Simulation summary

r2SCAN run on LaScCN2O2 (space group P3m1) (remark: doubtful) finished: hole conductivity effective mass (directional harmonic mean) = 1.423 m0
HISS run on NbTi2InB (space group P4/mmm), on the lattice of HfTi2InB finished: density of electronic states g(E) within roughly 0.2 eV on either side of the Fermi level = 0.531 states/eV per atom
HSE06 run on BaCdBiH (space group P3m1) finished: mass density = 6.998 g cm⁻³, average nearest-neighbor distance = 2.387 Å, a-axis length = 4.851 Å, cell length c = 5.354 Å, average distance from the Cd site to its first coordination shell = 1.910 Å
rev-vdW-DF2 run on HfWSi2C4 (space group P3m1) finished: average volume per atom = 12.3 Å^3/atom
r2SCAN run on YScInGa (space group F-43m) finished: average volume per atom = 22.7 Å^3/atom
PBEsol run on AgRhPdZn (space group F-43m) finished: formation energy = -0.08 eV per atom
vdW-DF2 run on β-gallium sesquioxide (space group C2/m), -0.8% strain applied along the [100] axis finished: average volume per atom = 11.6 Å^3/atom; vs measured: unstrained Ga2O3 (C2/m): volume 10.44 Å³/atom (273 K, diffraction)
r2SCAN run on AlBN2 (space group P-4m2), +0.75% biaxial strain in the (110) plane finished: lowest optical-branch frequency at the BZ center (negative for an imaginary mode) = 439.9 cm⁻¹, directionally averaged lattice thermal conductivity κL at 300 K = 89.53 W/(m K), lattice thermal conductivity perpendicular to the c axis at 300 K = 95.48 W/(m K), lattice contribution to the c-axis thermal conductivity at 300 K = 77.65 W/(m K), average κL at 300 K (isotopically pure) = 91.83 W/(m K)
PBEsol+SOC run on MnRuP4 (space group P2/m) finished: net magnetic moment μ = 0.17 Bohr magnetons per atom
PBEsol run on CsLi2P (space group R-3m) finished: lowest optical-branch frequency at the BZ center (negative for an imaginary mode) = 38.30 cm⁻¹, directionally averaged lattice thermal conductivity κL at 300 K = 2.219 W/(m K), lattice thermal conductivity perpendicular to the c axis at 300 K = 2.992 W/(m K), lattice contribution to the c-axis thermal conductivity at 300 K = 0.672 W/(m K), average κL at 300 K (isotopically pure) = 2.260 W/(m K)
PBEsol+SOC run on MgLu2RhO6 (space group R-3) finished: density of electronic states g(E) within roughly 0.2 eV on either side of the Fermi level = 0.535 states/eV per atom, largest on-site spin moment = 0.399 μB, magnitude of the largest atomic orbital magnetic moment = 0.102 μB
HSE06 run on Cu2HgSiSe4 (space group I-42m), -3% biaxial strain parallel to (001) finished: computed smallest valence-to-conduction band gap at the same k-point = 1.208 eV, energy difference ΔE with respect to the unstrained lattice = 10.27 meV per atom, mean in-plane stress σ∥ (positive = tensile) = -2.466 GPa
LDA run on ordered In0.5Ga0.5As (space group P3m1) finished: average volume per atom = 25.2 Å^3/atom
evGW@r2SCAN run on Ag3AuSe2 (space group R-3c) finished: computed E_gap = 0.86 eV; vs measured: Ag3AuSe2 (I4132): band gap 0.9 eV (powder, diffuse reflectance)
r2SCAN+D3(BJ)-ATM run on NaRbBi2Se4 (space group C2) (remark: doubtful) finished: hole conductivity effective mass (directional harmonic mean) = 2.127 m0
r2SCAN+SOC run on Cd3HgTl4Cl4 (space group I-42m) (remark: doubtful: it includes the strain energy of another functional's geometry) finished: formation energy = -0.62 eV per atom